Simulation summary

CrAlSe$_3$ (P2$_1$/m), free-standing 2D crystal, N = 2 layers; rVV10; magnetic moment 0.60 μB/atom
Ti3Au5 (P4/mmm); PBEsol+SOC; magnetic moment 0.11 μB/atom
Fe$_2$Pt$_2$Ni$_5$ (C2/m), (001) surface plane, d$_{slab}$ = 18.7 Å; PBEsol; magnetic moment 1.07 μB/atom
Ru2Co3Ni (P3m1), (11-20) surface, 5.2 Å film; HSEsol (remark: doubtful: the cells may be in different spin or electronic states, so their differences needn't come from the stated change); magnetic moment 1.49 μB/atom
Mn$_2$FeSn (F$\bar{4}$3m); rMS-RPBEl; magnetic moment 2.16 μB/atom [measured: Mn2FeSn (alloy, P63/mmc): saturation moment per atom 1.045 μB (5 K, neutron powder diffraction)]
Fe$_2$Co$_5$Si (Pbam), (100) surface plane, d$_{slab}$ = 12.0 Å; r2SCAN+rVV10; magnetic moment 1.73 μB/atom
Ba$_3$Nb$_2$CrO$_9$ (P$\bar{3}$m1); r2SCAN; magnetic moment 0.13 μB/atom
TiNb$_3$Co$_8$Al$_4$ (Pm$\bar{3}$m); rSCAN; magnetic moment 0.44 μB/atom
RbCuF$_3$, film, in (100) orientation,, approximately 12 Å thick, with H on the outermost F sites; r2SCAN; magnetic moment 0.11 μB/atom
Ru2IrCo4 (R3m); vdW-DF-C09; magnetic moment 0.79 μB/atom
CoPdNi$_2$ (P3m1), (11$\bar{2}$0) surface plane, d$_{slab}$ = 7.7 Å; r2SCAN; magnetic moment 0.96 μB/atom
Fe$_2$Ge (I4/mmm); r2SCAN; magnetic moment 1.76 μB/atom